Calculated properties

Task: estimate the r²SCAN result for YTiO3F (C2/m).
Answer: mean atomic volume 13.6 Å3/atom

Task: estimate the r2SCAN+rVV10 result for monoclinic RhSb₂ (P2₁/c).
Answer: mean atomic volume 22.0 Å3/atom
In the lab, it shows a volume of 21.58 Å³/atom (diffraction).

Q: What does r2SCANh give for monoclinic Cu₁₆Hg₆InGe₈SbS₃₂ (Cm) (non-spin-polarized)?
A: The mean atomic volume is 20.1 Å3/atom.

Q: What does r²SCAN give for L10 PtZn?
A: The mean atomic volume is 14.2 Å3/atom.
As measured, it has a volume of 14.40 Å³/atom (diffraction).

Q: What does r²SCAN give for monoclinic CoCr₂Se₄ (C2/m)?
A: The mean atomic volume is 19.0 Å3/atom.

Q: What does r²SCAN give for orthorhombic Ca₅LaPd₆ (Amm2) (non-spin-polarized)?
A: The mean atomic volume is 23.7 Å3/atom.

Q: What does r2SCAN+rVV10 give for Tl2PbS2 (P-3m1)?
A: The mean atomic volume is 28.6 Å3/atom.

Task: estimate the r²SCAN result for Pr2Pd2O7 (Fd-3m).
Answer: mean atomic volume 12.9 Å3/atom

Task: estimate the r²SCAN result for tetragonal Y₇NbV₈O₃₂ (I-4).
Answer: mean atomic volume 11.6 Å3/atom

Q: What does r2SCAN+rVV10 give for hexagonal BaNbS₃ (P6₃/mmc)?
A: The mean atomic volume is 23.2 Å3/atom.

Q: What does r²SCAN give for rhombohedral Sr₃LaNb₃O₁₂ (R3)?
A: The mean atomic volume is 13.3 Å3/atom.

Task: estimate the r²SCAN result for orthorhombic Mg₆Ir (Cmcm).
Answer: mean atomic volume 20.2 Å3/atom

Q: What does r²SCAN give for CrMn6SnN2 (P4/mmm)?
A: The mean atomic volume is 13.2 Å3/atom.

Q: What does r2SCAN+U+rVV10 give for monoclinic CuV₄O₁₁ (Cm)?
A: The mean atomic volume is 11.3 Å3/atom.

Q: What does r²SCAN give for orthorhombic Pt₅Cu₂Si (Pbam)?
A: The mean atomic volume is 14.0 Å3/atom.

Task: estimate the r2SCAN+rVV10 result for rhombohedral InF₃ (R-3c).
Answer: mean atomic volume 14.0 Å3/atom
In the lab, InF3 (R-3c) shows a volume of 15.19 Å³/atom (diffraction).